Li₁₇Sr₆Rh₆ (Fm3̄m) by DFT-r2SCAN => cell volume per atom 20.1 Å³ per atom
Sr₄TlGe₃ (Imm2) by DFT-r2SCAN => cell volume per atom 30.7 Å³ per atom
Au₃Cd (P6₃/mmc) by DFT-r2SCAN => cell volume per atom 18.0 Å³ per atom [observed: Au3Cd (P4/mmm): volume 17.46 Å³/atom (diffraction)]
PaCo₂ (Fd3̄m) by DFT-r2SCAN => cell volume per atom 14.1 Å³ per atom
LiAg₃O₂ (Ibam) by DFT-r2SCAN => cell volume per atom 14.0 Å³ per atom [observed: volume 14.10 Å³/atom (diffraction)]
CaCuAs (P6₃/mmc) by r2SCAN+rVV10 => cell volume per atom 19.6 Å³ per atom
CsNaTe (Pnma) by r2SCAN+rVV10 => cell volume per atom 37.8 Å³ per atom
YAuGe (P6̄m2) by BEEF-vdW => cell volume per atom 21.5 Å³ per atom [observed: YAuGe (P63mc): volume 20.52 Å³/atom (diffraction)]
Cu3PS4 (Pmn21) by DFT-r2SCAN => cell volume per atom 17.1 Å³ per atom [observed: volume 17.52 Å³/atom (diffraction)]
NaAgO (Cmme) by DFT-r2SCAN => cell volume per atom 15.3 Å³ per atom [observed: NaAgO (I-4m2): volume 17.37 Å³/atom (diffraction)]
TiCoRhBe (F4̄3m) by DFT-r2SCAN => cell volume per atom 11.8 Å³ per atom
NaYSi₂ (Amm2) by DFT-r2SCAN => cell volume per atom 22.0 Å³ per atom
NaZnSb (sodium zinc antimonide) (Pnma) by DFT-r2SCAN => cell volume per atom 23.4 Å³ per atom [observed: NaZnSb (P4/nmm): volume 24.61 Å³/atom (diffraction)]
KPt₂ (Fd3̄m) by DFT-r2SCAN => cell volume per atom 19.4 Å³ per atom
Sr₄Pt₃ (P4/mmm) by DFT-r2SCAN => cell volume per atom 28.4 Å³ per atom
Li₃In (P4/mmm) by DFT (LDA) => cell volume per atom 17.1 Å³ per atom